Calculations on CaAg₂Ga₃ in P6/mmm, #191 (on the lattice of CaCu2Ga3) with DFT (r2SCAN) yield an electronic density of states near the Fermi level (within about 0.2 eV) of 0.219 states/eV per atom. With DFT (PBEsol), we obtain for L21 Co₂FeAl (+0.75% uniaxial strain along [111]) an electronic density of states near the Fermi level (within about 0.2 eV) of 0.279 states/eV per atom, a ⟨vF⟩ of 6.014 10⁵ m/s, a degree of spin polarisation around EF of 55.78 %, a largest single-site spin moment (m_max) of 2.735 μB, a strain energy of 0.709 meV per atom and a longitudinal stress in uniaxial tension (+) or compression (−) of 2.679 GPa. When CoFe0.5Al0.5 (Pm-3m) is measured, the ordered moment is 2.68 μB (film, 10 nm, for Fe, 300 K, XMCD sum rules). With WC, we obtain for AgAuSn in I4mm an electronic density of states near the Fermi level (within about 0.2 eV) of 0.288 states/eV per atom and a ⟨vF⟩ of 10.47 10⁵ m/s. Calculations on LaRh₂NiB in P4/mmm, #123 (on the lattice of ScRh2NiB) with DFT (r2SCAN) yield an electronic density of states near the Fermi level (within about 0.2 eV) of 0.137 states/eV per atom, a largest single-site spin moment (m_max) of 0.000 μB, a direction-averaged Drude plasma frequency of 3.305 eV, a free-carrier plasma energy in the ab plane of 3.612 eV, a Drude plasma energy ħω_p along the c axis of 2.584 eV and a directionally averaged resistivity–mean free path product of 32.86 10⁻¹⁶ Ω m².